DFT-LDA gives rocksalt lithium chloride a Poisson's ratio (Hill average) of 0.227, a longitudinal speed of sound in a polycrystal of 5.821 km/s, a transverse speed of sound in a polycrystal of 3.458 km/s and an elastic Debye temperature of 458.4 K. As measured, it has a Poisson's ratio of 0.248 (rock salt, 295 K, Hill average of measured single-crystal constants, ultrasonic pulse), a longitudinal speed of sound of 5.26 km/s (298 K), a transverse speed of sound of 3.108 km/s (rock salt, 300 K, Hill average of single-crystal constants, ultrasonic pulse) and a Debye temperature of 420 K (from measurements near half the Debye temperature). DFT (PBEsol) gives lithium hydride (LiH) (Fm-3m, #225) a Poisson's ratio (Hill average) of 0.068, a longitudinal speed of sound in a polycrystal of 10.82 km/s, a transverse speed of sound in a polycrystal of 7.366 km/s and an elastic Debye temperature of 1203 K. When it is measured, the Poisson's ratio is 0.106 (isotropic average of measured elastic constants), the longitudinal speed of sound is 10.15 km/s (polycrystal, 298 K, 7Li isotope, Voigt average of single-crystal constants, ultrasound), the transverse speed of sound is 6.7 km/s (polycrystal, 298 K, 7Li isotope, shock waves) and the Debye temperature is 953 K (0 to 300 K, calorimetric, 7Li isotope, average over 0-300 K). DFT (PBEsol) gives perovskite cesium cadmium fluoride a Poisson's ratio (Hill average) of 0.317, a longitudinal speed of sound in a polycrystal of 4.189 km/s, a transverse speed of sound in a polycrystal of 2.170 km/s and an elastic Debye temperature of 276.6 K. Experiment gives it a Poisson's ratio of 0.307 (perovskite (cubic), 298 K, Hill average from single-crystal constants, ultrasonic pulse), a longitudinal speed of sound of 4.226 km/s (perovskite (cubic), 298 K, Hill average from single-crystal constants, ultrasonic pulse) and a Debye temperature of 284.2 K (perovskite (cubic), 298 K, from elastic constants, from room-temperature elastic constants, Hill average). DFT (PBEsol) gives rock-salt BaS (Fm-3m) (-1% biaxial strain in the (001) plane) a Poisson's ratio (Hill average) of 0.274, a longitudinal speed of sound in a polycrystal of 4.375 km/s, a transverse speed of sound in a polycrystal of 2.441 km/s and an elastic Debye temperature of 256.6 K.